Calculated properties

* tetragonal La₂Pd₅Si₂ (P4/mmm, No. 123), V_La⁰ center (12-fold site), 36-atom cell: r2SCAN+SOC near-Fermi-level density of states (DOS, window half-width ≈ 0.4 eV) 0.508 states/eV per atom
* monoclinic Pt₂S₃Se (P2/m, No. 10), free-standing 2D crystal, 2 layers: HSE06+D3 calculated minimum direct band gap 1.898 eV
* tetragonal Ru₆IrAg (P4/mmm, No. 123), Ru_Ag⁰ center, 32-atom cell, from the pure elements: HSE (remark: doubtful: it includes the strain energy of another functional's geometry) defect formation energy -2.3 eV
* triclinic TaMo₃Se₄Te₄ (P1, No. 1), Teᵢ⁰ center, 24-atom cell, from the pure elements: rVV10 (remark: doubtful: the cells may differ in a second way, such as a distortion that only some of them made, so their differences needn't come from the stated change) defect formation energy 2.6 eV
* LaTiO3 (C2/m): MACE-MPA-0 (machine-learned potential) mean atomic volume 15 Å3/atom [lab value: LaTiO3 (Pm-3m): volume 12.05 Å³/atom (diffraction)]
* rhombohedral Al₅GaN₅P (R3, No. 146): GGA-PBEsol hole effective mass (harmonic mean over directions) 0.896 m0, median photon energy hν for optical transitions 6.724 eV, enthalpy of mixing ΔH_mix from the R3 end members Al₆N₅P and Ga₆N₅P -8.610 meV/atom
* monoclinic NaAuCo₂O₄ (C2/m, No. 12): HSE E_f -1.1 eV atom⁻¹
* tetragonal ZrNbMo₂Cr₄C₄ (I4mm, No. 107): PET-OMat-S (machine-learned potential) E_f -0.2 eV atom⁻¹
* tetragonal Pt₄GaSn(101) surface (P4/mmm, No. 123), 6.8 Å film: HSE WF 4.6 eV
* ScAu2Zn2Ga (P-3m1), (10-10) surface, 11.6 Å film: HSE near-Fermi-level density of states (DOS, window half-width ≈ 0.2 eV) 0.295 states/eV per atom
* tetragonal RhNi₃Al₄ (P4/mmm, No. 123), Pt_Rh center, 1 in 4: HSE near-Fermi-level density of states (DOS, window half-width ≈ 0.4 eV) 0.294 states/eV per atom
* La3Pt2NiIn3 (P31m), neutral Ni interstitial, 27-atom cell: r²SCAN maximum change in position of a host atom 0.397 Å